Simulation summary

1. TaVMo (space group Imma), +3.6% shear strain between [010] and [001]: DFT-PBEsol computed band gap 0.00 eV
2. rhombohedral Mo2PbAg2O8 (space group No. 166): DFT-PBEsol computed band gap 2.45 eV
3. orthorhombic ordered Ba0.75Ca0.25S (space group No. 51): DD-RSH-CAM computed band gap 3.74 eV
4. rhombohedral Al4GaP4As (space group No. 160): HSE12 computed band gap 2.31 eV
5. rhombohedral ordered Al0.5Ga1.5O3 (space group No. 146): GW (G0W0@PBE) computed band gap 5.42 eV; vs lab value: Al0.5Ga1.5O3 (alloy, monoclinic beta, C2/m): band gap = 5.15 eV (film, XPS energy loss onset)
6. rhombohedral SrSiF6 (space group No. 148): DFT-HSE06 computed band gap 9.37 eV
7. orthorhombic ReTaTe4 (space group No. 59): TM computed band gap 0.60 eV
8. trigonal Ti2TaS4Se2 (space group No. 156), on the lattice of TaHf2S4Se2: HSE06+D3(BJ) computed band gap 0.00 eV
9. monoclinic Cu2SiS3, +3.6% shear strain between [100] and [010]: DD-RSH-CAM computed band gap 3.01 eV; vs lab value: unstrained Cu2SiS3 (Cc): band gap = 2.56 eV (powder)
10. tetragonal ordered In2.5Ga0.5Te4 (space group No. 82), at 2 GPa: DFT-HSE06 computed band gap 0.00 eV
11. monoclinic CdVBr4 (space group No. 12), spins parallel: GAM computed band gap 0.94 eV
12. cubic ZnRu2Nb (space group No. 225): HSE12 computed band gap 0.00 eV
13. CsRbCdFeH6 (space group P3m1), on the lattice of CsRbMgFeH6: N12-SX computed band gap 3.69 eV
14. In2ZnO4, isolated sheet: HSE06+D3(BJ) computed band gap 0.00 eV
15. zinc-blende GaN (space group F-43m), -2.4% uniaxial strain along [110], other dimensions held: HSE06@PBE computed band gap 3.09 eV; vs lab value: unstrained GaN (zinc blende, F-43m): band gap = 3.28 eV (direct)
16. cubic ZrPbO3: DFT-HSE06 computed band gap 3.50 eV
17. cubic ordered Cd0.5Hg0.5Se (space group No. 227): DFT-r2SCAN computed band gap 0.00 eV
18. rhombohedral Ag2KPCl6 (space group No. 146): DFT-HSE06 computed band gap 3.93 eV
19. tetragonal CaTiO3 (space group I4/mcm), +2.4% uniaxial strain along [100], other dimensions held: DFT-HSE06 computed band gap 3.69 eV; vs lab value: unstrained CaTiO3 (orthorhombic perovskite, Pnma): band gap = 3.5 eV
20. trigonal CrNb3C2N2 (space group No. 156), on the lattice of Nb3MoC2N2: DFT-PBEsol computed band gap 0.00 eV
21. MnCO3 (space group P2/c), spins parallel: DFT-PBEsol computed band gap 1.57 eV
22. cubic Rb2SiH6 (space group No. 225), -1% biaxial strain in the (111) plane: DFT-HSE06 computed band gap 3.18 eV
23. hexagonal V2Sc (space group No. 191), +1% biaxial strain in the (0001) plane: DFT-HSE06 computed band gap 0.00 eV
24. rhombohedral GaAl2Sc2N5 (space group No. 166): DFT-PBEsol computed band gap 1.15 eV